Simulation summary

TaAu5 (Cmmm) / MACE-MPA-0 (machine-learned potential) (remark: doubtful: it relaxed to a cell whose proportions differ from the given one's by over 8%) / bulk modulus: 151 GPa
trigonal SnPbS2 (tin lead sulfide) (P-3m1) / r2SCAN+rVV10 / density of states within about 0.4 eV of the Fermi level: 0.090 states/eV per atom
monoclinic intermetallic TiRu2Al3 (Pm) / DFT-PBEsol / density of states within about 0.2 eV of the Fermi level: 0.428 states/eV per atom / shear modulus (Hill average): 72.63 GPa / Young's modulus (Hill average): 187.6 GPa / Drude plasma energy (mean over directions): 2.756 eV / resistivity times mean free path, ρλ (mean over directions): 24.43 10⁻¹⁶ Ω m² / Poisson's ratio (Hill average): 0.291
rhombohedral Nb2AuC (niobium gold carbide) (R-3m) / DFT (r2SCAN) / formation energy: -0.50 eV/atom
tetragonal BNaO2 (I-42d) / HSE06+BSE / binding energy of the lowest direct exciton: 1.036 eV / energy of the lowest bright exciton: 7.373 eV / refractive index at 589 nm with excitons: 1.676; vs experimental value: BNaO2 (R-3c): refractive index 1.461 (at 589 nm, least principal value)
orthorhombic intermetallic VMo (Cmm2), using the NbMo cell parameters / DFT (r2SCAN) / density of states within about 0.2 eV of the Fermi level: 1.110 states/eV per atom / Drude plasma energy (mean over directions): 5.776 eV / resistivity times mean free path, ρλ (mean over directions): 7.532 10⁻¹⁶ Ω m²
cubic intermetallic Ti2CoPb (F-43m) / DFT-PBEsol (remark: without LO-TO splitting) / highest zone-center phonon frequency: 250 cm-1
Cu2Ta3 (P-3m1) / EAM (force field) / lowest optical phonon at the zone centre (negative if imaginary): -43.47 cm⁻¹
monoclinic BrI2Lu (P2_1/m), (010)-plane biaxial strain: +1.5% / HSE06+D3(BJ) / computed smallest direct gap: 3.386 eV / energy relative to the unstrained cell: 1.247 meV/atom / mean in-plane stress, positive in tension: 0.365 GPa
orthorhombic GaAl4N5 (gallium aluminum nitride) (Immm) / DFT (LDA) (remark: doubtful: it includes the strain energy of another functional's geometry) / formation energy: -1.56 eV/atom
triclinic InBiTa2O8 (indium bismuth tantalum oxide) (P-1) / hybrid DFT (HSE06) / volume: 12.7 Å³/atom
hexagonal RbScO2 (rubidium scandium oxide) (P6_3/mmc), P = 1.5 GPa / r2SCAN+D3(BJ)-ATM / volume: 14.3 Å³/atom; vs experimental value: RbScO2 (P63/mmc) at ambient pressure: volume 14.63 Å³/atom (diffraction)
tetragonal intermetallic NiCuIn4 (I422) / DFT (r2SCAN) / phonon-limited resistivity at 300 K: 11.5 μΩ cm
Rb2LiYI6 (Fm-3m), on the lattice of Cs2LiYI6 / DSH / computed smallest direct gap: 5.404 eV
monoclinic Na2LiN9 (sodium lithium nitride) (C2/m) / DFT-PBEsol / mean electronic relative permittivity: 2.526 / long-wavelength refractive index (mean over directions): 1.589
Cs2AgCl (Cmcm) / r2SCAN+rVV10 / computed band gap: 0.00 eV
monoclinic CuHg2InTe4 (copper mercury indium telluride) (Cm) / vdW-DF / computed band gap: 0.00 eV
L21 AlCu2Hf / PET-OMat-S (machine-learned potential) / volume: 14.9 Å³/atom
hexagonal As2Mo3P (P-62c) / DFT (LDA) / density of states within about 0.4 eV of the Fermi level: 0.423 states/eV per atom / highest zone-centre vibration of the computed cell: 379.0 cm⁻¹ / energy of mixing from MoP and MoAs in the P-6m2 structure: 21.59 meV/atom
tetragonal Bi2O2Te (I4/mmm), (110)-plane biaxial strain: +1.6% / DFT (r2SCAN) / lowest optical phonon at the zone centre (negative if imaginary): -31.54 cm⁻¹
NiRh3Al8 (Pm-3m) / DFT-PBEsol (remark: without LO-TO splitting) / highest zone-center phonon frequency: 343 cm-1
tetragonal BaCaTiSe4 (barium calcium titanium selenide) (P4/nbm) / DFT (r2SCAN) / mean electron effective mass: 1.39 m_e
hexagonal TaNiGe (tantalum nickel germanide) (P6_3mc) / hybrid DFT (HSE06) / computed band gap: 0.00 eV
tetragonal BeCu2SnS4 (beryllium copper tin sulfide) (I-42m) / PET-OMAD-S (machine-learned potential) / volume: 17.9 Å³/atom